r²SCAN gives antiperovskite Ca3SnO a calculated direct band gap of 0.14 eV.

HSE predicts that AgCuZnSnSe4 [I-4] has a calculated direct band gap of 0.79 eV. As measured, AgCuZnSnSe4 (alloy, I-4) has a band gap of 1.12 eV (film).

HSE predicts that Al2SnO5 [Cmcm] has a calculated direct band gap of 5.26 eV and a calculated band gap with SOC of 5.13 eV.

HSE gives CuHgInTe3 [Cm] a calculated direct band gap of 0.55 eV and a calculated band gap with SOC of 0.32 eV.

HSE predicts that CaScH5 [C2/c] has a calculated direct band gap of 3.13 eV.

HSE gives MgZnSi2P4 [I-4] a calculated direct band gap of 2.02 eV, a ρ of 2.80 g/cm3 and a ΔE vs. competing phases of 13 meV atom⁻¹.

HSE predicts that BaCu2O2 [I4_1/amd] has a calculated direct band gap of 2.58 eV and a calculated band gap with SOC of 2.55 eV.

HSE gives Cu4ZrTe4 [P-43m] a calculated direct band gap of 2.26 eV and a calculated band gap with SOC of 1.90 eV.

HSE gives Zn(C2H7ON4)(PO4) [P2_1/c] a calculated direct band gap of 6.19 eV.

HSE gives LiHoW2O8 [C2/c] (remark: 4f levels left out) a calculated direct band gap of 5.04 eV and a calculated band gap with SOC of 4.95 eV.

HSE gives palladium(II) diphosphate (Pd2P2O7) [C2/c] a calculated direct band gap of 2.96 eV and a calculated band gap with SOC of 2.85 eV.

HSE predicts that NaCuO2 [C2/m] has a calculated direct band gap of 2.91 eV.

HSE gives Ba2MgO3 [C2/c] a calculated direct band gap of 5.08 eV and a calculated band gap with SOC of 5.06 eV.

HSE gives BaThN2 [P6_3/mmc] a calculated direct band gap of 1.50 eV and a calculated band gap with SOC of 1.17 eV.

HSE gives Tl2Cu2SnTe4 [Fmm2] a calculated direct band gap of 0.93 eV.

HSE06+D3 predicts that MgZn2As2 [P-3m1] has a calculated direct band gap of 1.64 eV, a calculated band gap with SOC of 0.67 eV, a ρ of 5.57 g/cm3 and a ΔE vs. competing phases of -46 meV atom⁻¹.